DFT results

## PbSnO3 in Pm-3m, no. 221, at p = 5 GPa
PET-MAD-S 1.6 (machine-learned potential) results
cell volume per atom: 13.2 Å³ per atom
experimental value: PbSnO3 (Fd-3m) at ambient pressure: volume 15.39 Å³/atom (diffraction)

## WS3 in Pm-3m, -1.2% biaxial strain in the (111) plane
rev-vdW-DF2 results
cell volume per atom: 25.2 Å³ per atom

## diamond-cubic Si in Fd-3m, at 10 GPa
PET-MAD-S 1.6 (machine-learned potential) results
cell volume per atom: 18.4 Å³ per atom
experimental value: Si (Fd-3m) at ambient pressure: volume 20.02 Å³/atom (diffraction)

## CrTi3ZrN5 in I4mm, no. 107, (001) in-plane biaxial strain of -2.4%
PBEsol results
cell volume per atom: 9.4 Å³ per atom